NiRuSi$_{2}$ (space group P4/mmm), at 1.5 GPa by r2SCAN → minimum optical phonon frequency ω$_{min}$ at the Γ point (imaginary modes negative) 126.4 cm-1
N$_{2}$SrTi (space group P4/nmm) by PBEsol → minimum optical phonon frequency ω$_{min}$ at the Γ point (imaginary modes negative) 112.0 cm-1
Mo$_{2}$NbZr (space group P2/m) by PET-MAD-S 1.6 (machine-learned potential) → minimum optical phonon frequency ω$_{min}$ at the Γ point (imaginary modes negative) 131.3 cm-1
MgO$_{6}$Zn$_{5}$ (space group R3) by SevenNet-l3i5+D3(BJ) (machine-learned potential) → minimum optical phonon frequency ω$_{min}$ at the Γ point (imaginary modes negative) 95.26 cm-1
δ-H$_{2}$Ti by CHGNet 0.3.0 (machine-learned potential) → minimum optical phonon frequency ω$_{min}$ at the Γ point (imaginary modes negative) 599.1 cm-1
TaTi (space group Cmmm) by SevenNet-0 (machine-learned potential) → minimum optical phonon frequency ω$_{min}$ at the Γ point (imaginary modes negative) 56.97 cm-1
CSi$_{9}$ (space group I$\bar{4}$) by GFN1-xTB (tight binding) → minimum optical phonon frequency ω$_{min}$ at the Γ point (imaginary modes negative) 161.1 cm-1
K4Sb3Br3 (space group Cm) by PET-OMAD-S (machine-learned potential) → minimum optical phonon frequency ω$_{min}$ at the Γ point (imaginary modes negative) -30.72 cm-1
Y2Se2Te (space group I-4m2) by PBE → minimum optical phonon frequency ω$_{min}$ at the Γ point (imaginary modes negative) 11.18 cm-1
AlTa (space group P$\bar{6}$m2) by r2SCAN → minimum optical phonon frequency ω$_{min}$ at the Γ point (imaginary modes negative) 175.9 cm-1
SSn$_{3}$Te$_{2}$ (space group P$\bar{3}$m1) by PBE → minimum optical phonon frequency ω$_{min}$ at the Γ point (imaginary modes negative) -52.57 cm-1
Sc5Ga2N7 (space group C2/m) by MACE-MPA-0 (machine-learned potential) → minimum optical phonon frequency ω$_{min}$ at the Γ point (imaginary modes negative) 84.36 cm-1
MoSeTe (space group P-6m2), +2.25% uniaxial strain along [1-100], other dimensions held by PBE+D3(BJ) → minimum optical phonon frequency ω$_{min}$ at the Γ point (imaginary modes negative) 29.17 cm-1
CsTiSSe (space group Pmm2) by SevenNet-0 (machine-learned potential) → minimum optical phonon frequency ω$_{min}$ at the Γ point (imaginary modes negative) 45.02 cm-1
BN, two-dimensional crystal, under an in-plane biaxial strain of +0.75% by GFN1-xTB (tight binding) → minimum optical phonon frequency ω$_{min}$ at the Γ point (imaginary modes negative) 701.8 cm-1
GeHfO$_{4}$ (space group R$\bar{3}$m) by PET-OMat-S (machine-learned potential) → minimum optical phonon frequency ω$_{min}$ at the Γ point (imaginary modes negative) -90.89 cm-1
Li2VOsO6 (space group R3) by MACE-MPA-0 (machine-learned potential) → minimum optical phonon frequency ω$_{min}$ at the Γ point (imaginary modes negative) 128.2 cm-1
Y4IrCuZn2 (space group R-3m) by PET-MAD-S 1.6 (machine-learned potential) → minimum optical phonon frequency ω$_{min}$ at the Γ point (imaginary modes negative) 68.34 cm-1
AlAs$_{5}$Ga$_{7}$P$_{3}$ (space group Cm) by GFN1-xTB (tight binding) → minimum optical phonon frequency ω$_{min}$ at the Γ point (imaginary modes negative) 51.35 cm-1
Au3Cu (space group Pm-3m), +1% uniaxial strain along [001] by EAM (force field) → minimum optical phonon frequency ω$_{min}$ at the Γ point (imaginary modes negative) 81.16 cm-1
Se$_{2}$Zr (space group P$\bar{3}$m1) by LDA → minimum optical phonon frequency ω$_{min}$ at the Γ point (imaginary modes negative) 117.5 cm-1
As$_{2}$GaIn$_{3}$Sb$_{2}$ (space group P$\bar{4}$m2) by PET-OMAD-S (machine-learned potential) → minimum optical phonon frequency ω$_{min}$ at the Γ point (imaginary modes negative) 27.53 cm-1
Mo$_{3}$TaW$_{4}$ (space group Cmmm) by EAM (force field) → minimum optical phonon frequency ω$_{min}$ at the Γ point (imaginary modes negative) 48.04 cm-1
ScN (space group P63mc), on the lattice of GaN by PBE → minimum optical phonon frequency ω$_{min}$ at the Γ point (imaginary modes negative) 128.4 cm-1, mean high-frequency relative permittivity 6.744, directionally averaged long-wavelength refractive index 2.597, birefringence n$_{∥}$ − n$_{⊥}$ relative to the optic axis 0.054 [observed: ScN (Fm-3m): electronic permittivity = 8.3 (film, spectroscopic ellipsometry); unstrained ScN (Fm-3m): refractive index = 2.46]
Zn4SeSTe2 (space group P2/m) by MACE-MPA-0 (machine-learned potential) → minimum optical phonon frequency ω$_{min}$ at the Γ point (imaginary modes negative) -85.40 cm-1
Li$_{2}$MoO$_{6}$Ti (space group R3) by PET-OMAD-S+D3(BJ) (machine-learned potential) → minimum optical phonon frequency ω$_{min}$ at the Γ point (imaginary modes negative) 170.3 cm-1
MoSi2-type AlAu$_{2}$, -3% strain applied along the [001] axis by PBEsol → minimum optical phonon frequency ω$_{min}$ at the Γ point (imaginary modes negative) 99.81 cm-1
Mg2AsF (space group R3m) by LDA (remark: doubtful) → minimum optical phonon frequency ω$_{min}$ at the Γ point (imaginary modes negative) -109.0 cm-1
InN$_{3}$ScY (space group I4mm) by r2SCAN → minimum optical phonon frequency ω$_{min}$ at the Γ point (imaginary modes negative) 114.4 cm-1
S$_{4}$SnW (space group Imma) by PBEsol → minimum optical phonon frequency ω$_{min}$ at the Γ point (imaginary modes negative) -45.72 cm-1
In$_{4}$PSb$_{3}$ (space group P$\bar{4}$3m), +0.75% strain applied along the [110] axis by LDA → minimum optical phonon frequency ω$_{min}$ at the Γ point (imaginary modes negative) 41.25 cm-1
Ge$_{2}$NbO$_{6}$Sb (space group Amm2) by MACE-MPA-0 (machine-learned potential) → minimum optical phonon frequency ω$_{min}$ at the Γ point (imaginary modes negative) -225.1 cm-1